DFT results

Compound  Space group  Case  expt.  Functional  Remark  Calculated band gap [eV]
Ag2AlF5  P4/mmm  -  -  PBEsol  -  1.59
Mg2Au3  P-3m1  -  -  LDA  -  0.00
monoclinic WZnO4 (001)  -  9.9 Å slab  -  HSE06@PBE  -  4.76
NbTa2Ge6  C222  -  -  revPBE  -  0.00
TiMgO3  -  slab cut parallel to the (0001) plane, around 9 Å in thickness  -  HSE06  -  3.62
SnGeSSe  Pm  two-dimensional structure, 1 monolayer  -  HSE06  -  1.87
Na4SeSO8  F222  -  -  PBE0  -  6.67
CuPt-ordered In2SbAs (11-20)  R3m  8.9 Å slab  InAs0.50Sb0.50 (alloy, zinc blende, F-43m): band gap 0.11 eV (film, 5 K, magneto-infrared transmission)  HSE06  -  1.35
rhombohedral Sb2Se3  -  two-dimensional structure, 1 monolayer  bulk Sb2Se3 (phase not stated): band gap 1.18 eV (direct)  HSE06  -  1.01
Al2PAs  Pmc21  -  -  GW (G0W0 from PBE)  -  2.40
Cd4Te3S  P-43m  -  -  PBE0@PBE  -  2.09
NaSb (001)  P21/c  16.7 Å slab  bulk NaSb (P21/c): band gap 0.82 eV  HSE06@PBE  -  1.15
MgCd2O3  Cm  -  -  HSE06@PBE  -  1.87
SnC2SiO8  Imm2  -  -  PBEsol  -  2.23
WVGe2Si2  Cmmm  -  -  WC  -  0.00
Nb4Hf2C5  C2  -  -  PBEsol  -  0.00
Ga6Al2Te3Se3S2  Pm  -  -  r2SCAN  -  1.24
PtZrSi (001)  Pnma  15.1 Å slab  -  rev-vdW-DF2  -  0.00
InGaPAs  Cm  (010) surface, 10.3 Å film  -  PW91  -  1.02
NiCoTiSi6 (100)  I4mm  5.4 Å slab  -  r2SCAN  -  0.00
rutile TiO2 (110)  -  16.2 Å slab  bulk TiO2 (rutile, P42/mnm): band gap 3.0 eV  r²SCANh  -  2.86
SnZrSe4  P2/m  -  -  vdW-DF-cx  -  0.00
Pb5S4Se (100)  C2/m  6.2 Å slab  -  revTPSS  -  0.78
rocksalt AlAs (001)  -  13.1 Å slab  bulk AlAs (cubic, F-43m): band gap 2.16 eV (indirect)  r²SCAN+D4  -  0.00
BiNaSSe (11-20)  R3m  8.2 Å slab  -  PBE+D3(BJ)  -  1.68
GeC (11-20)  R-3m  4.9 Å slab  -  HSEsol  -  0.00
hexagonal LaCl3 (0001)  -  8.8 Å slab  bulk LaCl3 (P63/m): band gap 7.0 eV  HSE06  -  5.81
GaAs  -  -  band gap 1.42 eV (zincblende, 298 K)  PBEsol  doubtful: the gap is so narrow that the bands may be crossed or inverted  0.11
AlGa3S6 (010)  Cm  7.3 Å slab  -  PBE  doubtful: the cells may differ in a second way, such as a distortion that only some of them made, so their differences needn't come from the stated change  1.47
PdZrWS6  Cm  sheet, 2 layers  -  PBE+D3(BJ)  -  0.00
beta-MoSi2  P6222  (0001) surface, 11.0 Å film  -  HSE06  -  0.00
akimotoite (MgSiO3)  R-3  (11-20) surface, 9.4 Å film  bulk MgSiO3 (enstatite, Pbca): band gap 8.8 eV (300 K, normal-incidence specular reflectance)  PBEsol  -  3.80